## In2Ga2S3Se [R3m], -1% isotropic strain within the (0001) plane
r2SCAN0 results
theoretical band gap: 2.76 eV

## ZrRhNiIn [F-43m]
MACE-MPA-0 (machine-learned potential) results
bulk modulus: 136 GPa

## MgZnCdSe2Te [Cm]
r2SCAN+rVV10 results
energy of mixing from MgZn2Se2Te and MgCd2Se2Te in the P3m1 structure: -0.051 meV/atom

## Ga2AsBi [I-42d]
optB88-vdW results
remark: doubtful: it includes the strain energy of another functional's geometry
formation energy: -0.12 eV/atom

## TeO2 (tellurium dioxide) [Fdd2], -1% axial strain in the [010] direction
hybrid DFT (HSE06) results
volume: 16.2 Å³/atom
observed: unstrained TeO2 (P41212): volume 14.66 Å³/atom (diffraction)

## In4N3P [Cm]
DFT-PBEsol results
bulk modulus: 105 GPa

## Y2NBr3 [C2/m]
PET-OMAD-S (machine-learned potential) results
elastic Debye temperature: 170.0 K

## SrAl4O7 [C2/c], -1% uniaxial strain along [010]
rigid-ion Morse (force field) results
energy relative to the unstrained cell: 0.511 meV/atom
uniaxial stress, positive in tension: -1.313 GPa